| compound | symmetry | system | theory | remark | result | lab value |
|---|---|---|---|---|---|---|
| Al1 Ca4 Co3 O10 | No. 8 | - | r²SCAN | - | density 4.121 g/cm³; mean distance to the nearest neighbour 1.929 Å; lattice constant a 7.522 Å; lattice constant b 14.92 Å; lattice constant c 5.196 Å; β of the conventional cell 133.6 ° | - |
| ordered Hg0.25Cd0.75S0.25Te0.75 | No. 156 | - | r²SCAN | - | density 6.043 g/cm³; mean distance to the nearest neighbour 2.728 Å; lattice constant a 4.523 Å; lattice constant c 14.78 Å; mean distance from the Cd site to its 4 nearest neighbours 2.760 Å | - |
| O3 Sr1 Ti1 | No. 74 | - | r²SCAN | - | density 5.114 g/cm³; mean distance to the nearest neighbour 2.092 Å; lattice constant a 5.522 Å; lattice constant b 7.804 Å; lattice constant c 5.530 Å; mean distance from the Sr site to its 8 nearest neighbours 2.722 Å | O3 Sr1 Ti1 (perovskite, Pm-3m): density 5.12 g/cm³ (from unit-cell volume) |
| Au5 In1 | No. 12 | - | GGA-PBEsol | - | density 17.28 g/cm³; mean distance to the nearest neighbour 2.886 Å; lattice constant a 5.077 Å; lattice constant b 8.700 Å; lattice constant c 5.128 Å; β of the conventional cell 111.1 ° | - |
| K2PtAs2 | Cmcm | - | HSE06 | - | density 4.886 g/cm³; mean distance to the nearest neighbour 2.802 Å; lattice constant a 6.512 Å; lattice constant b 14.24 Å; lattice constant c 6.203 Å; mean distance from the As site to its 3 nearest neighbours 2.475 Å | a = 6.465 Å (on the paper's own axes) |
| Ga2S2Te | R3m | - | r2SCAN+rVV10 | - | density 5.135 g/cm³; mean distance to the nearest neighbour 2.510 Å; lattice constant a 3.617 Å; lattice constant c 28.36 Å; mean distance from the Ga site to its 6 nearest neighbours 2.592 Å | - |
| Mg3 O2 Se1 | No. 36 | - | r²SCAN | - | density 3.359 g/cm³; mean distance to the nearest neighbour 2.074 Å; lattice constant a 10.85 Å; lattice constant b 6.056 Å; lattice constant c 5.532 Å; mean distance from Se to its 4 nearest neighbours 2.623 Å | - |
| ScRu2Ga | Fm-3m | - | r²SCAN | - | density 8.893 g/cm³; mean distance to the nearest neighbour 2.678 Å; lattice constant a 6.185 Å; mean distance from the Ru site to its 8 nearest neighbours 2.678 Å | - |
| Ca1 F6 He2 Hf1 | No. 225 | - | r²SCAN | - | density 3.668 g/cm³; mean distance to the nearest neighbour 2.229 Å; lattice constant a 8.512 Å; mean distance from the Hf site to its 6 nearest neighbours 2.002 Å | - |
| Ni1 Ru1 Si2 | No. 99 | - | r²SCAN | - | density 7.331 g/cm³; mean distance to the nearest neighbour 2.328 Å; lattice constant a 3.104 Å; lattice constant c 5.075 Å; mean distance from the Ru site to its 6 nearest neighbours 2.458 Å | - |
| Al1 H1 Rb1 Sb1 | No. 156 | - | r²SCAN | - | density 3.638 g/cm³; mean distance to the nearest neighbour 2.189 Å; lattice constant a 4.428 Å; lattice constant c 6.324 Å; mean distance from the Al site to its first shell of neighbours 1.647 Å | - |
| Ge1 Mg1 Zn1 | No. 216 | - | r²SCAN | - | density 4.854 g/cm³; mean distance to the nearest neighbour 2.622 Å; lattice constant a 6.056 Å; mean distance from the Ge site to its 4 nearest neighbours 2.622 Å | - |
| Nb1 W1 | No. 146 | - | r²SCAN | - | density 13.35 g/cm³; mean distance to the nearest neighbour 2.632 Å; lattice constant a 7.308 Å; lattice constant c 8.929 Å; mean distance from the Nb site to its first shell of neighbours 2.977 Å | - |
| As2 Ba1 Cu2 La1 | No. 164 | - | r²SCAN | - | density 6.593 g/cm³; mean distance to the nearest neighbour 2.723 Å; lattice constant a 4.225 Å; lattice constant c 9.012 Å; mean distance from the Cu site to its 3 nearest neighbours 2.442 Å | - |
| Pd1 Te1 | No. 131 | - | GGA-PBEsol | - | density 7.293 g/cm³; mean distance to the nearest neighbour 2.598 Å; lattice constant a 4.029 Å; lattice constant c 6.564 Å; mean distance from the Pd site to its 4 nearest neighbours 2.598 Å | Pd1 Te1 (kotulskite, nickeline type, P63/mmc): density 9.18 g/cm³ |
| FePb2 | I4/mcm | - | GGA-PBEsol | - | density 12.20 g/cm³; mean distance to the nearest neighbour 2.843 Å; lattice constant a 6.871 Å; lattice constant c 5.425 Å; mean distance from the Pb site to its 15 nearest neighbours 3.321 Å | - |
| Y3CuO6 | P2/m | - | r²SCAN | - | density 5.603 g/cm³; mean distance to the nearest neighbour 2.021 Å; lattice constant a 3.685 Å; lattice constant b 5.374 Å; lattice constant c 6.563 Å; β of the conventional cell 103.6 ° | - |
| Ag4 Ge1 Zn2 | No. 65 | - | r²SCAN | - | density 8.708 g/cm³; mean distance to the nearest neighbour 2.676 Å; lattice constant a 7.187 Å; lattice constant b 7.986 Å; lattice constant c 4.219 Å; mean distance from the Ge site to its 12 nearest neighbours 2.817 Å | - |
| Al3Ga | Pm-3m | - | r²SCAN | - | density 3.886 g/cm³; mean distance to the nearest neighbour 2.834 Å; lattice constant a 4.008 Å; mean distance from the Al site to its 12 nearest neighbours 2.834 Å | - |
| La2 Sn2 Te1 | No. 166 | - | GGA-PBEsol | - | density 6.915 g/cm³; mean distance to the nearest neighbour 3.099 Å; lattice constant a 4.762 Å; lattice constant c 23.59 Å; mean distance from the Sn site to its 3 nearest neighbours 2.804 Å | - |
| Al4 C2 Mn1 V3 Y2 | No. 69 | - | r²SCAN | not the ground state | density 4.582 g/cm³; mean distance to the nearest neighbour 2.331 Å; lattice constant a 8.065 Å; lattice constant b 8.086 Å; lattice constant c 11.50 Å; mean distance from the V site to its 2 nearest neighbours 2.026 Å | - |
| ordered RbMg0.5Zn0.5F3 | No. 225 | - | r²SCAN | - | density 4.578 g/cm³; mean distance to the nearest neighbour 2.194 Å; lattice constant a 8.161 Å; mean distance from the Zn site to its 6 nearest neighbours 2.066 Å | - |
| Ir4Cu5Pd | P2/m | - | r²SCAN | - | density 15.07 g/cm³; mean distance to the nearest neighbour 2.594 Å; lattice constant a 4.626 Å; lattice constant b 2.686 Å; lattice constant c 10.69 Å; β of the conventional cell 98.02 ° | - |
| Fe2Zn3 | P-3m1 | - | r²SCAN | - | density 6.954 g/cm³; mean distance to the nearest neighbour 2.435 Å; lattice constant a 4.131 Å; lattice constant c 4.974 Å; mean distance from the Zn site to its first shell of neighbours 2.691 Å | - |
| Ni1 P4 Pt3 Ru4 | No. 215 | - | r²SCAN | - | density 11.55 g/cm³; mean distance to the nearest neighbour 2.373 Å; lattice constant a 5.524 Å; mean distance from the Pt site to its 4 nearest neighbours 2.412 Å | - |
| GaVO4 | I-4 | at 6 GPa | HSE06 | - | density 3.789 g/cm³; mean distance to the nearest neighbour 1.715 Å; shortest distance from V to its first shell of neighbours 1.693 Å; longest distance from V to its first shell of neighbours 1.693 Å; change in volume -35.13 % | - |
| Mg4PdGa | I422 | - | r²SCAN | - | density 3.948 g/cm³; mean distance to the nearest neighbour 2.739 Å; lattice constant a 6.646 Å; lattice constant c 5.206 Å; mean distance from the Ga site to its 10 nearest neighbours 2.766 Å | - |
| Er1 Na1 O2 | No. 141 | - | GGA-PBEsol | - | density 7.025 g/cm³; mean distance to the nearest neighbour 2.256 Å; lattice constant a 4.559 Å; lattice constant c 10.11 Å; mean distance from the Er site to its 6 nearest neighbours 2.279 Å | - |
| ordered Ge0.5Sn0.5Pb2C2 | No. 82 | - | r²SCAN | - | density 8.783 g/cm³; mean distance to the nearest neighbour 2.301 Å; lattice constant a 8.598 Å; lattice constant c 5.464 Å; mean distance from Pb to its 3 nearest neighbours 2.331 Å | - |
| AcAg2BSe3S | P1 | - | r²SCAN | - | density 6.718 g/cm³; mean distance to the nearest neighbour 2.293 Å; lattice constant a 6.099 Å; lattice constant b 6.173 Å; lattice constant c 6.183 Å; mean distance from S to its nearest neighbour 1.908 Å | - |
| Pd1 V4 Zn1 | No. 123 | - | r²SCAN | - | density 7.627 g/cm³; mean distance to the nearest neighbour 2.574 Å; lattice constant a 2.574 Å; lattice constant c 12.35 Å; mean distance from the Pd site to its 12 nearest neighbours 2.677 Å | - |
| Au | - | uniaxial [110] strain of +2% | r²SCAN | - | density 18.59 g/cm³; mean distance to the nearest neighbour 2.908 Å; shortest distance from Au to its first shell of neighbours 2.908 Å; longest distance from Au to its first shell of neighbours 2.975 Å; mean transverse strain -0.827 % | unstrained Au (native gold, Fm-3m): density 19.3 g/cm³ |